Computed values

compound & symmetry & system & method & remark & result & experimental value \\
\hline
Heusler Ni$_{2}$VSn & Fm$\bar{3}$m & - & PBE & in its own antiferromagnetic order & total magnetic moment per atom 0.0 μB/atom & - \\
FeSi-type OsSi & P2$_{1}$3 & - & B3LYP & - & E$_{f}$ -0.3 eV atom⁻¹ & formation enthalpy -65.2 kJ/mol (298 K) \\
perovskite SmScO$_{3}$ & - & - & r2SCAN0 & 4f levels left out & theoretical band gap 7.4 eV & SmScO3 (Pnma): optical gap 5.55 eV (from extrapolating the direct absorption edge, at an unstated temperature, by spectroscopic ellipsometry, on a film) \\
CsCl-type HfRu & - & - & r2SCAN+rVV10 & - & total magnetic moment per atom 0.0 μB/atom & - \\
monoclinic Nb$_{3}$Se$_{5}$Cl$_{7}$ & P2$_{1}$/m & - & vdW-DF-cx & - & mean atomic volume 25 A^3/atom & volume 24.81 Å³/atom (diffraction) \\
FeOCl & Pmmn & - & HSEsol & - & E$_{f}$ -1.5 eV atom⁻¹ & formation enthalpy -411 kJ/mol (powder, 298.15 K, HCl solution calorimetry) \\
D8₈ Mn$_{5}$Si$_{3}$ & - & - & PBE & - & a-axis lattice constant 6.778 Å; lattice parameter c 4.640 Å & a = 6.912, c = 4.81 Å (hexagonal) \\
half-Heusler TiCoSb & F-43m & - & r2SCAN & - & E$_{f}$ -0.7 eV atom⁻¹ & - \\
cubic GaMo$_{4}$S$_{8}$ & - & - & PBEsol & - & total magnetic moment per atom 0.1 μB/atom & - \\
alpha-Bi$_{2}$O$_{2}$(SeO$_{3}$) & - & - & r2SCAN+rVV10 & - & mean atomic volume 16 A^3/atom & volume 15.91 Å³/atom (293 K, diffraction) \\
hexagonal CdSe & - & structure from r2SCAN with the rVV10 vdW correction & G0W0 and the Wannier-Mott model, for the lowest exciton, which may be dark or indirect & with the binding by the Wannier–Mott model & theoretical E$_{g}$^opt 1.80 eV & band gap 1.7 eV (300 K) \\
ScAu & Pm-3m & - & MS2 & - & mean atomic volume 19 A^3/atom & volume 19.14 Å³/atom (diffraction) \\
AuTeI & P21/c & on the r2SCAN+rVV10 structure & B3LYP & it relaxed far from the starting structure & theoretical minimum direct energy gap 1.84 eV & optical gap 0.9 eV (approximate value, spectral reflectance) \\
scheelite-type BaWO4 & I41/a & - & vdW-DF2 & - & E$_{f}$ -3.1 eV atom⁻¹ & formation enthalpy -402 kcal/mol, or -2.91 eV/atom (298 K) \\
trigonal SrCd$_{2}$Sb$_{2}$ (strontium cadmium antimonide) & P$\bar{3}$m1 & - & HSEsol & - & a-axis lattice constant 4.695 Å; lattice parameter c 7.761 Å & a = 4.709, c = 7.822 Å (diffraction) \\
hcp Dy & P63/mmc & - & vdW-DF2 & - & K$_{0}$ 41 GPa & bulk modulus 40.5 GPa (α, hcp, 300 K) \\
K2CrO4 & Pnma & - & LDA & of the electrons alone, at long wavelengths & refr. index 1.74; double refraction 0.0204 & refractive index 1.74 (rhombic, at 589 nm) \\
Heusler Ru2MnGa & Fm-3m & - & revTPSS & - & a-axis lattice constant 5.918 Å & a = 5.992 Å (L21, 298 K) \\
hexagonal perovskite Ba$_{5}$Nb$_{4}$O$_{15}$ & - & single point on the r2SCAN geometry & r2SCAN with independent particles and HSE06's gap & - & high-frequency dielectric constant 4.54 & - \\
monoclinic Na$_{2}$Ti$_{3}$O$_{7}$ (sodium titanium oxide) & P2$_{1}$/m & - & revPBE+D3 & - & a-axis lattice constant 8.529 Å; unit-cell edge length b 3.798 Å; lattice parameter c 9.118 Å; lattice parameter β 101.80 degrees & - \\
eitelite Na$_{2}$Mg(CO$_{3}$)$_{2}$ & - & - & PBEsol & - & K$_{0}$ 69 GPa & bulk modulus 68.6 GPa (single crystal, synchrotron single-crystal XRD in a diamond-anvil cell) \\
alpha-Bi$_{2}$Mo$_{3}$O$_{12}$ & - & - & HSE06+D3 & D3 may have made this false & mean atomic volume 14 A^3/atom & volume 13.99 Å³/atom (diffraction) \\
CaC2-type KO$_{2}$ & - & - & vdW-DF3-opt2 & - & mean atomic volume 16 A^3/atom & volume 18.16 Å³/atom (diffraction) \\
orthorhombic CaMgSi (calcium magnesium silicide) & Pnma & - & vdW-DF3-opt2 & - & theoretical band gap 0.0 eV & band gap 0.26 eV (photoemission) \\